crystal; space group; case; measured; theory; remark; volume [Å^3/atom]
ilmenite-type CaPbO3; R-3; -; -; r2SCAN+rVV10; -; 14
CsRbK2I4; P2/m, no. 10; -; -; HSE06; -; 50
Cd2SnSiBi4; I-4, no. 82; -; -; GGA-PBEsol; -; 35
BaPtGe3; Fmm2; -; BaPtGe3 (I4mm): volume = 21.31 Å³/atom (293 K, diffraction); MACE-MPA-0 (machine-learned potential); -; 22
ScTiCu4SiAl; P4/mmm, no. 123; -; -; AM05; -; 13
InGaNAs; Pm, no. 6; -; -; GGA-PBEsol; -; 19
Pb2Sn2HgS5; Cm, no. 8; -0.75% (010) biaxial strain; -; r2SCAN+rVV10; -; 25
CrB-type YSi; Cmcm, no. 63; -1.6% uniaxial strain parallel to [100]; -; GGA-PBEsol; -; 21
Zn5S4Te; R3m; -; -; PBEsol+D3(BJ); -; 21
SeS; P1; +3% biaxial strain in the (010) plane; -; r2SCAN+D3(BJ); doubtful: it relaxed to a cell whose proportions differ from the given one's by over 8%; 26
La2C2N4ClF; Pm; -; -; GGA-PBEsol; -; 15
ZrTiTa2Nb4Ge4; I4mm; -; -; r2SCAN-L; -; 17
KLa2NbO6; C2/m, no. 12; -1% (001) biaxial strain; -; HSEsol; -; 15
FeCo2Pb; Fm-3m, no. 225; -; -; GGA-PBEsol; -; 14
CaRu2P2; Fmmm, no. 69; -; -; r2SCAN+SOC; -; 16
Hf2PS2; R-3m, no. 166; -; -; r2SCAN+D3(BJ); -; 20
zinc-blende GaN; -; -; GaN (P63mc): volume = 11.52 Å³/atom (diffraction); r²SCAN; -; 11
Cs2LaBiS4; P2/m, no. 10; -; -; PBEsol+D3(BJ); -; 29
In8SnPb; C2/m, no. 12; -; -; r²SCAN; -; 27
Li2BaGeSe2S2; Fmm2, no. 42; -; -; HSE06; -; 24
InSc3Ag2; P4/mmm, no. 123; -; -; HSE06; -; 21
zinc-blende BP; -; -; volume = 11.68 Å³/atom (diffraction); PET-OMAD-S (machine-learned potential); -; 12
LaYSn2; P4/mmm, no. 123; -; -; r²SCAN; -; 29
Y3GaN; Pm-3m, no. 221; -; -; HSE06; -; 21
Sr3Bi2O4Te2; R-3m, no. 166; -; -; HSE06+D3(BJ); -; 21
RbK4CuO2S; P4/mmm, no. 123; -; -; HISS+SOC; -; 27
MgCdSnS3; P3m1, no. 156; -0.5% (11-20) biaxial strain; -; LDA; -; 20
CB4Cl6O; R3m; at 4.5 GPa; CB4Cl6O (R3m) at ambient pressure: volume = 22.69 Å³/atom (292 K, diffraction); rev-vdW-DF2; -; 17
NaTaN2; R-3m; at 10 GPa; -; SCAN; -; 11
PbTa2O6; P4/mmm, no. 123; -; -; r2SCAN+rVV10; -; 14
B2 TiRu; Pm-3m; -1.5% uniaxial strain along [111]; unstrained TiRu (Pm-3m): volume = 14.47 Å³/atom (diffraction); r²SCAN; -; 14
cubic Zr2C; -; -; -; r2SCAN+SOC; -; 17